Task: estimate the PBE0 result for Ge6 Si1 (space group C2/m).
Answer: theoretical largest Eg near the Fermi energy 1.691 eV and theoretical E_gap (HOMO-LUMO) 1.691 eV

Task: estimate the RPBE result for the neutral aluminum vacancy (VAl) in Al2 N5 Sc3 (space group R3̄m) (40-site supercell) (remark: doubtful: the moment doesn't fit the electron count, so bands are partly filled on this k-mesh).
Answer: theoretical largest Eg near the Fermi energy 0.766 eV and theoretical E_gap (HOMO-LUMO) 0.000 eV

In the lab, undoped ScAgO2 (R-3m) shows an optical gap of 3.8 eV (powder, diffuse reflectance).
Q: What does r2SCAN give for a neutral O vacancy in ScAgO2 (space group P63/mmc) (32-atom cell)?
A: The theoretical largest Eg near the Fermi energy is 1.652 eV and the theoretical E_gap (HOMO-LUMO) is 1.652 eV.

Task: estimate the LDA result for a neutral interstitial lithium atom (Liᵢ) in Ga3 In1 S2 Se2 (space group P3m1) (32-site supercell).
Answer: theoretical largest Eg near the Fermi energy 0.607 eV and theoretical E_gap (HOMO-LUMO) 0.000 eV

As measured, Bi1 I1 Te1 (P3m1) has a band gap of 0.36 eV (trigonal polar layered, optical spectroscopy).
Task: estimate the PBE+D3(BJ) result for Bi1 I1 Te1 (space group P3m1).
Answer: theoretical largest Eg near the Fermi energy 1.147 eV and theoretical E_gap (HOMO-LUMO) 1.147 eV

Measurements on Zr2N2S (P63/mmc) find an optical gap of 2.9 eV (film, nanostructure, 99 nm, ellipsometry).
Task: estimate the LDA result for Cl substituting for S in Zr2N2S (space group C2/m) (under +2.4% of biaxial strain in the (11-20) plane, 1 in 7).
Answer: theoretical largest Eg near the Fermi energy 0.582 eV and theoretical E_gap (HOMO-LUMO) 0.000 eV

Experiment gives undoped Cl1 Tl1 (Pm-3m) a band gap of 3.2 eV (single crystal, luminescence excitation spectra).
Task: estimate the PBEsol result for a tellurium dopant on a chlorine site (TeCl) in Cl1 Tl1 (space group Cmcm) (1 out of 12).
Answer: theoretical largest Eg near the Fermi energy 1.551 eV and theoretical E_gap (HOMO-LUMO) 0.000 eV

As measured, unstrained O2 Zr1 (tetragonal, P42/nmc) has a band gap of 5.8 eV.
Q: What does PBE give for O2 Zr1 (space group P4₂/nmc) (-0.5% biaxial strain in the (001) plane)?
A: The theoretical largest Eg near the Fermi energy is 4.098 eV and the theoretical E_gap (HOMO-LUMO) is 4.098 eV.

Q: What does HSE06@PBE give for a neutral silicon interstitial (Siᵢ) in Ge1 N8 Si5 (space group Pm) (28-site supercell)?
A: The theoretical largest Eg near the Fermi energy is 2.005 eV and the theoretical E_gap (HOMO-LUMO) is 1.919 eV.

Task: estimate the HSE06 result for Al1 Ga1 N1 P1 (space group R3m).
Answer: theoretical largest Eg near the Fermi energy 0.236 eV and theoretical E_gap (HOMO-LUMO) 0.236 eV

Task: estimate the HSE06@PBE result for Ge2 Hf1 O8 Sn1 (space group Cmm2).
Answer: theoretical largest Eg near the Fermi energy 3.666 eV and theoretical E_gap (HOMO-LUMO) 3.666 eV

Q: What does HSEsol give for Ga4 S1 Se3 (space group P3m1)?
A: The theoretical largest Eg near the Fermi energy is 1.669 eV and the theoretical E_gap (HOMO-LUMO) is 1.669 eV.

Q: What does vdW-DF-C09 give for a tantalum dopant on a tin site (TaSn) in Ba1 O6 Pb1 Sn2 (space group I4̄2m) (1 out of 6)?
A: The theoretical largest Eg near the Fermi energy is 1.275 eV and the theoretical E_gap (HOMO-LUMO) is 0.000 eV.

Q: What does PBEsol give for a neutral interstitial hydrogen atom (Hᵢ) in Cd1 O8 W2 Zn1 (space group P2) (24-site supercell)?
A: The theoretical largest Eg near the Fermi energy is 2.737 eV and the theoretical E_gap (HOMO-LUMO) is 0.222 eV.

Task: estimate the PBE result for the neutral phosphorus vacancy (VP) (next to 2 Al and 2 In) in Al3 In1 P2 Sb2 (space group P1) (32-site supercell).
Answer: theoretical largest Eg near the Fermi energy 0.248 eV and theoretical E_gap (HOMO-LUMO) 0.000 eV

As measured, K1 Lu1 S2 (R-3m) has an optical gap of 4.03 eV (at room temperature, by photoluminescence excitation, on Eu-doped single-crystalline platelets).
Q: What does r2SCAN0 give for a bismuth dopant on a sulfur site (BiS) in K1 Lu1 S2 (space group C2/m) ((101̄0)-oriented, in-plane biaxial strain of -1.5%, 1 of 18 sites doped) (remark: doubtful)?
A: The theoretical largest Eg near the Fermi energy is 1.625 eV.